Simulation summary

Crystal  Symmetry  Theory  Remark  Result  expt.
monoclinic yttrium bismuth sulfide (Y3BiS6)  P21/m  r²SCAN+D4  -  V/N 26.9 Å^3/atom  -
tetragonal nickel indium telluride (NiIn2Te4)  I4/m  DFT (r2SCAN)  -  density 5.77 g/cm3; decomposition energy (negative if stable) 91 meV atom⁻¹; energy of cohesion 2.94 eV per atom  -
Th3CoNi2Ga3  P-62m  DFT (r2SCAN)  -  net magnetic moment μ 0.00 μ_B/atom  -
orthorhombic intermetallic GdTi3Bi4  Fmmm  DFT (r2SCAN)  -  maximum magnetic moment on an individual atom 7.19 Bohr magnetons; μ_0M 0.44 T; magnitude of the spin polarisation of the Fermi-level density of states 5 %; FM stabilisation energy against the most favourable competing order 0.0 meV per magnetic atom  -
tetragonal intermetallic FeCo2RhIr4  I4/mmm  DFT (r2SCAN)  -  V/N 13.2 Å^3/atom  -
orthorhombic rubidium copper fluoride (RbCuF4)  Cmcm  r²SCAN+rVV10  -  density 4.43 g/cm3; decomposition energy (negative if stable) 30 meV atom⁻¹; energy of cohesion 3.62 eV per atom  -
rhombohedral barium iron platinum oxide (Ba2FePtO6)  R-3m  DFT (r2SCAN)  -  V/N 13.6 Å^3/atom  -
LuY2O3Cl3  Pmmn  r²SCAN+D4  -  V/N 18.1 Å^3/atom  -
hexagonal potassium technetium silver hydride (KTcAgH9)  P-6m2  DFT (r2SCAN)  -  net magnetic moment μ 0.00 μ_B/atom  -
cubic intermetallic La3Al  Pm-3m  DFT (r2SCAN)  -  net magnetic moment μ 0.00 μ_B/atom  -
trigonal actinium sesquioxide  P-3m1  DFT (PBE)  -  V/N 18.6 Å^3/atom  volume = 18.16 Å³/atom (diffraction)
K2Fe4O7  P-31m  r²SCAN+U  -  thermal pressure coefficient αK_T at 300 K calculated with r²SCAN+U 3.39 MPa/K  -
tetragonal potassium chromium vanadium chloride (K2CrVCl6)  I4/m  r²SCAN+U  -  density 2.69 g/cm3; decomposition energy (negative if stable) 17 meV atom⁻¹  -
trigonal trimagnesium dibismuthide  -  HSEsol  -  net magnetic moment μ 0.00 μ_B/atom  -
rhombohedral PbSeBr6  R-3  r²SCAN+rVV10  -  formation energy -0.42 eV per atom  -
Nb3Co4Si4  Immm  DFT (PBE)  -  formation energy -0.65 eV per atom  -
rhombohedral manganese vanadium nitride (MnV4N5)  R3m  DFT (r2SCAN)  the magnetic order is undecided  maximum magnetic moment on an individual atom 2.66 Bohr magnetons; μ_0M 0.41 T; magnitude of the spin polarisation of the Fermi-level density of states 0.0 %; FM stabilisation energy against the most favourable competing order 0.1 meV per magnetic atom  -
monoclinic lanthanum nickel osmium oxide (La2NiOsO6)  P21/c  DFT (PBE)  -  V/N 12.7 Å^3/atom  -
K2Mg3SiP4  C222  DFT (r2SCAN)  -  clamped-ion permittivity ε_∞ computed with the r2SCAN functional 5.61  -
MnO(OH)  P1  PBE+U  -  formation energy -1.66 eV per atom  MnO(OH) (monoclinic, P21/c): formation enthalpy = -577 kJ/mol (298 K)
tetragonal sodium gadolinium titanium oxide (NaGdTiO4)  P4/nmm  DFT (r2SCAN)  -  density 5.52 g/cm3; decomposition energy (negative if stable) 18 meV atom⁻¹; energy of cohesion 6.24 eV per atom  -
monoclinic KOs2O6H  Cc  a study of an altermagnet's splitting in HSE06 (with r²SCAN+rVV10's k-mesh correction)  -  average altermagnetic spin splitting (HSE06) 0.069 eV  -
monoclinic potassium aluminum telluride (KAlTe2)  C2/c  DFT (r2SCAN)  -  V/N 37.2 Å^3/atom  -
trigonal silver lead oxide (Ag5Pb2O6)  P-31m  DFT (PBEsol)  -  density 8.95 g/cm3; total DOS at the Fermi energy 0.11 per eV per atom  -